Computed values

SnGe₂Se₂Te in P3̄m1, trigonal / RPBE (remark: doubtful: it includes the strain energy of another functional's geometry) / E_form -0.15 eV per atom
In2GaP3 in Imm2 / PBE / E_form -0.33 eV per atom
WMoSe4, sheet, +4% biaxial strain in its plane / HSE03 / computed direct gap E_g,dir 1.391 eV
HfZr₃Mo₂N₆ in P3̄m1, trigonal, +1% biaxial strain in the (11-20) plane / PET-MAD-S 1.6 (machine-learned potential) / mean atomic volume 11.8 Å³ per atom
Sr₂TiIrS₆ in I4/m, tetragonal, at 6 GPa / PBEsol / density of states N(E) averaged over approximately E_F ± 0.2 eV 0.399 states/eV per atom
AgCdVO₄ in Pnma, orthorhombic, -1.2% uniaxial strain along [001] / SevenNet-0 (machine-learned potential) / strain energy per atom 0.411 meV/atom / σ_uniaxial (tensile > 0) -0.782 GPa
Sc₂AlBi₃ in P6̄m2, hexagonal, on the lattice of Sc2AlSb3 / PBE+rVV10L / density of states N(E) averaged over approximately E_F ± 0.2 eV 0.321 states/eV per atom
Ca₂SbTaO₆ in I4/m, tetragonal / HSE06@PBE / computed direct gap E_g,dir 2.820 eV
InCrO₃ in Pna2₁, orthorhombic, spins ferromagnetic / PBE / mean atomic volume 10.9 Å³ per atom
BaCaZr2O6 in P4/mmm / PET-OMat-S (machine-learned potential) / mean atomic volume 14.7 Å³ per atom
4H-germanium carbide in P6₃mc, hexagonal, started as P63mc (form 1) / LDA / density 6.054 g/cm^3 / avg. NN distance r_NN 1.959 Å / a-axis lattice constant 3.198 Å / lattice parameter c 10.49 Å / smallest separation between any germanium atom and another atom 1.959 Å
ScZn2Te3H in P-6m2 / PBEsol / density 6.675 g/cm^3 / avg. NN distance r_NN 2.636 Å / a-axis lattice constant 3.878 Å / lattice parameter c 10.69 Å / average H-site bond length (3 nearest neighbors) 2.239 Å
Mg₄Se₃Te in P3m1, trigonal, +1.6% uniaxial strain along [1-100], other dimensions held / PBEsol / computed direct gap E_g,dir 1.534 eV
NiCu in C2/m, monoclinic, +1.2% shear strain between [001] and [010] / PBE / avg. NN distance r_NN 2.479 Å / minimum first-shell distance around Cu 2.489 Å / largest Cu–ligand distance in the first coordination shell 2.566 Å
Cd₃ZnS₃Se in R3m, rhombohedral, +0.8% biaxial strain in the (10-10) plane / PBEsol / lattice parameter c 10.11 Å / density 4.958 g/cm^3 / avg. NN distance r_NN 2.429 Å / minimum first-shell distance around Se 2.458 Å / largest Se–ligand distance in the first coordination shell 2.609 Å / strain along the (101̄0) plane normal -0.842 %
KLiTe in P4/nmm, tetragonal, +2% biaxial strain in the (001) plane, other dimensions held / PBEsol (remark: without LO-TO splitting) / maximum zone-center phonon frequency (no LO-TO splitting) 331 cm⁻¹
TiMoN₂ in P3̄m1, trigonal, +0.5% biaxial strain in the (0001) plane / PBE / average band velocity magnitude at E_F 3.302 10⁵ m/s / strain energy per atom 0.953 meV/atom / average in-plane stress (tensile positive) 3.036 GPa
CsTlF₃ in Fm3̄m, cubic, +1% biaxial strain in the (001) plane / LDA / mean atomic volume 20.6 Å³ per atom
ZrGeTe in P4/nmm, -2.4% uniaxial strain along [001] / r2SCAN+rVV10 (remark: doubtful: so small a gap may close between the k-points) / computed band-gap energy 0.08 eV; vs measured: unstrained ZrGeTe (tetragonal ZrSiS-type (PbFCl-type), P4/nmm): band gap 0 eV (metallic, no gap)
YGaInN₃ in P3m1, trigonal / PBEsol / computed direct gap E_g,dir 1.407 eV
CrNbVN₃ in P6̄2c, hexagonal / PBEsol / density of states N(E) averaged over approximately E_F ± 0.4 eV 0.432 states/eV per atom / spin polarization around the Fermi energy 49.70 % / highest spin moment of any atom 1.140 Bohr magnetons
KCaCO₃F in P6̄m2, hexagonal, +2% biaxial strain in the (0001) plane, other dimensions held / PBE / strain energy per atom 3.530 meV/atom / average in-plane stress (tensile positive) 2.206 GPa
Zr₃NbTi₄Si₈ in Pmm2, orthorhombic / PBE / mean atomic volume 16.1 Å³ per atom
Cu₂CoMnO₄ in I4̄m2, tetragonal, +1% biaxial strain in the (001) plane / PBEsol / mean atomic volume 9.4 Å³ per atom